DFT results

Task: estimate the r²SCAN result for IrS2 (P42/mnm).
Answer: density 8.073 g cm⁻³, ⟨dNN⟩ 2.328 angstrom, unit-cell edge length a 5.348 angstrom, c-axis length 3.687 angstrom and average distance from the S site to its 3 nearest neighbors 2.341 angstrom
When IrS2 (orthorhombic, Pnma) is measured, the density is 8.43 g/cm³.

Task: estimate the GGA-PBEsol result for Ag (Fm-3m).
Answer: density 10.75 g cm⁻³, ⟨dNN⟩ 2.867 angstrom, unit-cell edge length a 4.054 angstrom and average distance from the Ag site to its 12 nearest neighbors 2.867 angstrom
Measurements on it find a density of 10.5 g/cm³ (cubic close-packed) and a = 4.086 Å (fcc).

Q: What does GGA-PBEsol give for Li4ZnCd3As4 (P-43m, cubic)?
A: The density is 5.211 g cm⁻³, the ⟨dNN⟩ is 2.630 angstrom, the unit-cell edge length a is 6.150 angstrom, the avg. distance from Zn to its 4 NNs is 2.562 angstrom and the avg. distance from Cd to its 4 NNs is 2.699 angstrom.

Q: What does r²SCAN give for galena (lead monosulfide) (Fm-3m, cubic) ((001) biaxial strain, ε = +2.4%)?
A: The density is 7.149 g cm⁻³, the ⟨dNN⟩ is 2.969 angstrom, the shortest S–X distance (X in the first shell) is 2.969 angstrom, the longest S bond length in the first coordination shell is 3.059 angstrom and the strain component in the direction normal to (001) is -0.604 %.
As measured, unstrained PbS (galena, Fm-3m) has a density of 7.6 g/cm³.

Q: What does GGA-PBEsol give for aluminium antimonide (uniaxial strain ∥ [110]: +1.5%)?
A: The density is 4.207 g cm⁻³, the ⟨dNN⟩ is 2.666 angstrom, the shortest Al–X distance (X in the first shell) is 2.666 angstrom, the longest Al bond length in the first coordination shell is 2.677 angstrom and the average strain perpendicular to the loading direction is -0.394 %.
Measurements on unstrained AlSb (zincblende, F-43m) find a density of 4.2 g/cm³.

Task: estimate the GGA-PBEsol result for Co3NiSi8 (Pm-3m, cubic).
Answer: density 5.065 g cm⁻³, ⟨dNN⟩ 2.301 angstrom, unit-cell edge length a 5.323 angstrom, avg. distance from Co to its 8 NNs 2.299 angstrom and avg. distance from Ni to its 8 NNs 2.323 angstrom

Q: What does GGA-PBEsol give for AgAl3 (P-3m1)?
A: The density is 4.817 g cm⁻³, the ⟨dNN⟩ is 2.820 angstrom, the unit-cell edge length a is 2.862 angstrom, the c-axis length is 9.176 angstrom and the average distance from the Al site to its 12 nearest neighbors is 2.847 angstrom.

Task: estimate the GGA-PBEsol result for Cu3Al2RhO6 (C2/m, monoclinic).
Answer: density 5.903 g cm⁻³, ⟨dNN⟩ 1.871 angstrom, unit-cell edge length a 5.042 angstrom, lattice parameter b 8.735 angstrom, c-axis length 5.911 angstrom and angle between the a and c axes of the conventional cell 106.6 °

Q: What does GGA-PBEsol give for platinum ((001) biaxial strain, ε = -3%)?
A: The density is 21.98 g cm⁻³, the ⟨dNN⟩ is 2.687 angstrom, the shortest Pt–X distance (X in the first shell) is 2.687 angstrom, the longest Pt bond length in the first coordination shell is 2.789 angstrom and the strain component in the direction normal to (001) is 4.193 %.
In experiments on unstrained Pt (native platinum, Fm-3m), the density is 21.45 g/cm³.

Q: What does r²SCAN give for Mg2FeF6 (Fm-3m, cubic)?
A: The density is 3.525 g cm⁻³, the ⟨dNN⟩ is 2.081 angstrom, the unit-cell edge length a is 7.439 angstrom and the d_avg (F site to first-shell neighbours) is 1.924 angstrom.

Q: What does GGA-PBEsol give for TiAlN2 (P4/nmm, tetragonal)?
A: The density is 4.820 g cm⁻³, the ⟨dNN⟩ is 2.029 angstrom, the unit-cell edge length a is 2.910 angstrom, the c-axis length is 8.371 angstrom and the average distance from the Ti site to its 6 nearest neighbors is 2.096 angstrom.

Task: estimate the GGA-PBEsol result for Li3Ga2 (R-3m).
Answer: density 3.634 g cm⁻³, ⟨dNN⟩ 2.637 angstrom, unit-cell edge length a 4.306 angstrom, c-axis length 13.68 angstrom and average distance from the Ga site to its 14 nearest neighbors 2.841 angstrom
Measurements on Li3Ga2 (R-3m) find a = 4.367, c = 13.896 Å (diffraction).